DFT results

According to DFT-r2SCAN, Ba2CuS3 (P-6) has an average volume per atom of 34.7 Å3/atom. At the DFT-PBEsol level, ScInSi2O7 (C2) (+2% biaxial strain in the (001) plane, other dimensions held) shows an average nearest-neighbor distance ⟨dNN⟩ of 1.736 Å, a shortest Sc nearest-neighbour distance of 2.118 Å and a distance from Sc to its farthest first-shell neighbor of 2.211 Å. According to DFT-r2SCAN, Li2TaNbO6 (Pmm2) has a computed bandgap energy of 2.35 eV. In experiments on unstrained CrO3 (Ama2), the optical gap is 2.0 eV. According to GW (G₀W₀@PBE), chromium(VI) oxide (Ama2) (+3% uniaxial strain along [100]) has a computed minimum vertical band gap of 3.922 eV. In experiments on LiCl (Fm-3m), the band gap is 9.4 eV (rock salt, mostly low-temperature values). At the GW (G₀W₀@LDA) level, rocksalt lithium chloride shows a computed bandgap energy of 8.97 eV. According to SevenNet-0 (machine-learned potential), Mg3GaN (Pm-3m) has a heat of formation of -0.39 eV atom⁻¹. According to LAK, TiWAl (Fmm2) (-2.4% uniaxial strain along [010], other dimensions held) has a computed bandgap energy of 0.00 eV. At the LAK level, CsPt2S3 (R-3m) shows a harmonic mean of the directional hole effective masses of 1.392 m_0. According to DFT-PBE, GaAl7As8 (P-4m2) (+2% biaxial strain in the (001) plane) has an average volume per atom of 24.1 Å3/atom. At the DFT-PBE level, BiSb (P21/m) (-3% uniaxial strain along [001]) (remark: doubtful) shows a strain energy per atom of 7.736 meV/atom. At the PET-OMat-S (machine-learned potential) level, NiCuIn2 (C2/m) shows an arithmetic mean of the Voigt and Reuss shear moduli of 36.26 GPa, an E_Hill of 95.52 GPa, a Poisson's ratio (Voigt–Reuss–Hill average) of 0.317, a longitudinal sound speed in the polycrystalline material of 4.107 km/s, a polycrystalline shear wave velocity of 2.125 km/s and a θD from elastic constants of 269.3 K. At the r2SCAN+D4 level, beta-bismuth monoiodide (C2/m) shows a harmonic mean of the directional hole effective masses of 0.529 m_0. According to HSE06@PBE, CsBa2Br5 (I4/mcm) has a computed bandgap energy of 5.55 eV. According to PBE0@PBE, Na2TaNbO6 (P4/mmm) has a computed minimum vertical band gap of 4.642 eV. According to DFT-PBEsol, LaSc2LuO6 (R3) (on the lattice of LaSc2BiO6) has an average nearest-neighbor distance ⟨dNN⟩ of 2.133 Å and an average nearest-neighbor distance at the 6-coordinate Lu site of 2.272 Å. Experiment gives unstrained InS (Pnnm) a highest zone-centre phonon of 317.6 cm⁻¹ (single crystal, 300 K, Raman scattering). According to CHGNet 0.3.0+D3(BJ) (machine-learned potential), indium monosulfide (C2/m) (+2% biaxial strain in the (010) plane) (remark: doubtful: it relaxed to a cell whose proportions differ from the given one's by over 8%; without LO-TO splitting) has an ω_max(Γ) of 171 1/cm. At the DFT-r2SCAN level, Hf2NbTi2C5 (R3m) shows an average volume per atom of 11.3 Å3/atom. At the DFT-PBE level, Re2Si (I4/mmm) shows a computed bandgap energy of 0.00 eV. According to LDA+U, ZnSnO2 (P4mm) (remark: doubtful) has a harmonic mean of the directional hole effective masses of 1.073 m_0. According to PBE0@PBE, a free-standing 2D crystal of SnGeS2 (on the lattice of SnGeSe2) has a computed minimum vertical band gap of 2.776 eV. According to DFT (LDA), ZrTiSi2 (Pmmm) (remark: without LO-TO splitting) has an ω_max(Γ) of 379 1/cm. At the DFT-PBE level, disodium tellurate (Fddd) shows an εs of 8.5. According to DFT-PBE, Ba3SiSe (Pm-3m) (remark: doubtful) has an arithmetic mean of the Voigt and Reuss shear moduli of 10.76 GPa, an E_Hill of 27.74 GPa, an elastic stiffness c11 of 63.27 GPa, an elastic stiffness c12 of 1.23 GPa, an elastic stiffness c44 of 4.29 GPa and a Poisson's ratio (Voigt–Reuss–Hill average) of 0.289. According to rev-vdW-DF2, SnPtS2Se2 (P3m1) (remark: doubtful: the gap is so narrow that the bands may be crossed or inverted) has a computed minimum vertical band gap of 0.999 eV. According to DFT (LDA), MgCdSe2 (P3m1) has an average volume per atom of 26.4 Å3/atom. According to PET-OMAD-S (machine-learned potential), ScGa2AlN4 (P3m1) has a bulk elastic modulus of 172 GPa. According to RPBE, AgIr3Ni2 (P3m1) has an average volume per atom of 14.3 Å3/atom. According to DFT-PBEsol, Ta2Nb2MoC5 (Imm2) (remark: doubtful: it includes the strain energy of another functional's geometry) has a heat of formation of -0.51 eV atom⁻¹. At the DFT-PBEsol level, AlAgCu (Imma) (on the lattice of MgAgCu) shows an average nearest-neighbor distance ⟨dNN⟩ of 2.634 Å and an average nearest-neighbor distance at the 16-coordinate Al site of 3.076 Å. According to DFT-r2SCAN, LiCaCrF6 (P-31c) (spins alternating (0001) planes) has a largest single-site spin moment (m_max) of 2.846 Bohr magnetons and a ΔE vs. ferromagnetic start of 0.00 meV per Cr atom. According to DFT-PBEsol, ZnCdNF (P3m1) (at 5 GPa) has an average volume per atom of 13.9 Å3/atom. When AgZn (Pm-3m) is measured, the C11 is 101.9 GPa (ultrasonic pulse-echo data of Matsuo 1980). At the DFT-PBEsol level, β′-AgZn shows a N(E) within ~0.2 eV of EF of 0.236 states/eV per atom, an average vF of 15.13 10⁵ m/s, an arithmetic mean of the Voigt and Reuss shear moduli of 24.89 GPa, an E_Hill of 69.62 GPa, an elastic stiffness c11 of 119.2 GPa and an elastic stiffness c12 of 112.0 GPa.